First-principles data

YNiZnGa2 [I-4m2, no. 119] by r²SCAN → bulk modulus B0 103 GPa
ordered W0.5Mo0.5 [Cm, no. 8] by r²SCAN → bulk modulus B0 296 GPa
KIrF6 [R-3] by r²SCAN → bulk modulus B0 20 GPa
Y5NiAg4 [P4/mmm, no. 123] by r²SCAN → bulk modulus B0 75 GPa
C14H18N12NiO8 [P-1, no. 2] by r2SCAN+rVV10 → bulk modulus B0 16 GPa
C10H14O3S2 [P2_1, no. 4] by r2SCAN+rVV10 → bulk modulus B0 13 GPa
Ti3NiPt2GaAl2 [Amm2, no. 38] by r²SCAN → bulk modulus B0 168 GPa
Cs2P2S6 [Immm, no. 71] by r2SCAN+rVV10 → bulk modulus B0 12 GPa
CdAlSbSe [R3m] by r2SCAN+rVV10 → bulk modulus B0 55 GPa
SrLa4In5 [P4/mmm] by r²SCAN → bulk modulus B0 46 GPa
Sc4In2O [I4/mmm, no. 139] by r²SCAN → bulk modulus B0 83 GPa
ZnBeSe2 [Pmn2_1, no. 31] by r²SCAN → bulk modulus B0 71 GPa
Sc2MgIn5 [Pbam] by r²SCAN → bulk modulus B0 66 GPa
beta-Li3PO4 [Pmn21] by r²SCAN → bulk modulus B0 77 GPa
Nb2MnNi3 [P6_3/mmc, no. 194] by r²SCAN → bulk modulus B0 196 GPa
Pd7In3 [C2/m] by r²SCAN → bulk modulus B0 153 GPa
ytterbium oxyhydroxide [P2_1/m, no. 11] by r²SCAN → bulk modulus B0 122 GPa
LaMg2Pd4Al [R-3m, no. 166] by r²SCAN → bulk modulus B0 89 GPa
SrMg4Ge3 [P4/mmm] by r²SCAN → bulk modulus B0 54 GPa
ordered La3In0.8Al0.2 [P4/mmm, no. 123] by r²SCAN → bulk modulus B0 37 GPa
FeCoIrAl [F-43m] by r²SCAN → bulk modulus B0 220 GPa
orthorhombic LaFeO3 [Pnma] by r2SCAN+U → bulk modulus B0 176 GPa [observed: bulk modulus = 170 GPa (powder, 290 K, high-pressure neutron diffraction to 5.5 GPa)]
Gd2Zn(SO4)2(TeO3)2 [P-1] by r²SCAN → bulk modulus B0 49 GPa
monoclinic double perovskite strontium yttrium niobate by r²SCAN → bulk modulus B0 147 GPa